When Cd<sub>4</sub>As<sub>2</sub>Br<sub>3</sub> (Pa-3) is calculated with r2SCANh, the ΔH<sub>f</sub> is -0.67 eV atom⁻¹.
We ran RPBE on LaV<sub>2</sub>Al<sub>20</sub> (Fd-3m) and found that its ΔH<sub>f</sub> is -0.21 eV atom⁻¹.
When NaAlGe (P4/nmm) is calculated with HSEsol, the ΔH<sub>f</sub> is -0.22 eV atom⁻¹.
We ran r2SCANh on Ba<sub>6</sub>BiB<sub>3</sub>S<sub>12</sub> (P2<sub>1</sub>/c) and found that its ΔH<sub>f</sub> is -1.68 eV atom⁻¹.
We ran optB86b-vdW on cubic KCoF<sub>3</sub> and found that its ΔH<sub>f</sub> is -2.32 eV atom⁻¹.
When Tl<sub>2</sub>O (R-3m) is calculated with B3LYP (remark: it relaxed far from the starting structure), the ΔH<sub>f</sub> is -0.64 eV atom⁻¹. When Tl2O (R-3m) is measured, the formation enthalpy is -178.7 kJ/mol (298 K).
We ran r2SCAN+rVV10 on half-Heusler TiCoSb (F-43m) and found that its ΔH<sub>f</sub> is -0.67 eV atom⁻¹.
When PbFeO(BO<sub>3</sub>) (Pnma) is calculated with r2SCAN+rVV10, corrected for spin-orbit coupling, the ΔH<sub>f</sub> is -1.91 eV atom⁻¹.
We ran HSE06 on ZrIrSn (P-62c) and found that its ΔH<sub>f</sub> is -0.94 eV atom⁻¹.
When orthorhombic EuF<sub>3</sub> is calculated with optB86b-vdW, the ΔH<sub>f</sub> is -3.80 eV atom⁻¹. When it is measured, the formation enthalpy is -1638 kJ/mol.
When Cs<sub>2</sub>CO<sub>3</sub> (P2<sub>1</sub>/c) is calculated with optB88-vdW, the ΔH<sub>f</sub> is -1.93 eV atom⁻¹. In the lab, it shows a formation enthalpy of -1139.7 kJ/mol (298 K).
We ran GGA-PBEsol on GaF<sub>3</sub> (R-3c) and found that its ΔH<sub>f</sub> is -2.63 eV atom⁻¹. In experiments on it, the formation enthalpy is -1163 kJ/mol, or -3.0134 eV/atom (298 K).
We ran MS2 on zinc blende BP and found that its ΔH<sub>f</sub> is -0.54 eV atom⁻¹. In the lab, BP (F-43m) shows a formation enthalpy of -115.5 kJ/mol, or -0.5984 eV/atom (298 K, fluorine combustion calorimetry).
We ran r²SCAN on erlichmanite (OsS<sub>2</sub>) and found that its ΔH<sub>f</sub> is -0.49 eV atom⁻¹. As measured, OsS2 (Pa-3) has a formation enthalpy of -35 kcal/mol (298 K).
When C15 NbCr<sub>2</sub> is calculated with SCAN, the ΔH<sub>f</sub> is 0.15 eV atom⁻¹. When it is measured, the formation enthalpy is -8.701 kJ/mol (drop solution calorimetry).
We ran r2SCAN+U on YCrO4 (I41/amd) and found that its ΔH<sub>f</sub> is -2.79 eV atom⁻¹.
We ran BEEF-vdW on Na<sub>2</sub>O (Fm-3m) and found that its ΔH<sub>f</sub> is -1.27 eV atom⁻¹. Experiment gives it a formation enthalpy of -99 kcal/mol (298 K).
We ran r²SCAN on half-Heusler TiNiSb and found that its ΔH<sub>f</sub> is -0.56 eV atom⁻¹.
When alpha-Cs<sub>3</sub>Sb<sub>2</sub>Cl<sub>9</sub> (P321) is calculated with SCAN, the ΔH<sub>f</sub> is -1.64 eV atom⁻¹.
We ran vdW-DF-cx on NbCo<sub>3</sub> (P6<sub>3</sub>mc) and found that its ΔH<sub>f</sub> is -0.12 eV atom⁻¹. In experiments on NbCo3 (phase not stated), the formation enthalpy is -14.1 kcal/mol (298 K).
When rhombohedral CsGeCl<sub>3</sub> (R3m) is calculated with optB86b-vdW, the ΔH<sub>f</sub> is -1.56 eV atom⁻¹.
When NaB<sub>3</sub>O<sub>5</sub> (P2<sub>1</sub>/c) is calculated with revPBE, the ΔH<sub>f</sub> is -2.28 eV atom⁻¹. In experiments on NaB3O5 (P21/c), the formation enthalpy is -2299.1 kJ/mol, or -2.6476 eV/atom (monoclinic, 298 K).
We ran vdW-DF2 on β-Ti<sub>3</sub>Au (Pm-3n) and found that its ΔH<sub>f</sub> is -0.28 eV atom⁻¹.
We ran revPBE on K<sub>3</sub>SmGa<sub>3</sub>B<sub>12</sub>S<sub>12</sub>I (P6<sub>3</sub>22) and found that its ΔH<sub>f</sub> is -0.80 eV atom⁻¹.
When InSb<sub>2</sub>Se<sub>4</sub>Br (C2/m) is calculated with BEEF-vdW, the ΔH<sub>f</sub> is -0.42 eV atom⁻¹.
When Ag2PdO2 (Immm) is calculated with optB88-vdW, the ΔH<sub>f</sub> is -0.33 eV atom⁻¹.
We ran revPBE on InGaO<sub>3</sub> II and found that its ΔH<sub>f</sub> is -1.54 eV atom⁻¹.
We ran r2SCAN+D3 on β-SrCN<sub>2</sub> and found that its ΔH<sub>f</sub> is -1.01 eV atom⁻¹. In the lab, SrCN2 (phase not stated) shows a formation enthalpy of -72.5 kcal/mol, or -0.786 eV/atom (298 K).
When 2D layered perovskite Cs<sub>3</sub>Sb<sub>2</sub>I<sub>9</sub> is calculated with r²SCAN, the ΔH<sub>f</sub> is -1.04 eV atom⁻¹.
We ran PBE+U on calcite-type VBO<sub>3</sub> and found that its ΔH<sub>f</sub> is -2.63 eV atom⁻¹.
We ran HSE06 on matlockite-type SrClF (P4/nmm) and found that its ΔH<sub>f</sub> is -3.41 eV atom⁻¹.
We ran AM05 on CrP<sub>4</sub> (C2/c) and found that its ΔH<sub>f</sub> is -0.38 eV atom⁻¹.